Calculated properties

crystal  space group  experiment  functional  cell volume per atom [Å^3/atom]
Ru3RhGe4  R3, No. 146  -  r2SCAN  14.4
NaPt2AlO6  C2/m, No. 12  -  r2SCAN+rVV10  12.7
La2TiTaN5  P4mm, No. 99  -  r2SCAN  14.2
(SF3)(AsF6)  P6_3, No. 173  -  r2SCAN+D4  14.9
Cu6I5Cl  P3m1, No. 156  -  r2SCAN+rVV10  25.0
Rh3Te4  R-3m, No. 166  -  r2SCAN+rVV10  22.6
cubic HgF2  -  volume = 14.17 Å³/atom (diffraction)  r2SCAN  14.2
Mn2RuPd9  P-3m1, No. 164  -  r2SCAN  14.9
cotunnite-type CaH2  Pnma  volume = 12.23 Å³/atom (293 K, diffraction)  PBE  11.9
TlLaF6  C2/m, No. 12  -  r2SCAN  13.0
(CNCl)4(C2Cl6)  P-1, No. 2  -  r2SCAN+rVV10  20.8
Rb2BaTa2O7  I4/mmm, No. 139  -  r2SCAN  15.4
LaTeBr  Pmmn, No. 59  -  r2SCAN+rVV10  39.1
KCu3S2  P-3m1, No. 164  KCu3S2 (C2/m): volume = 18.23 Å³/atom (diffraction)  HSEsol  23.4
Ti3As2Te2  R-3m, No. 166  -  rev-vdW-DF2  21.2
Zr2CuH2  I4/mmm, No. 139  -  rev-vdW-DF2  12.4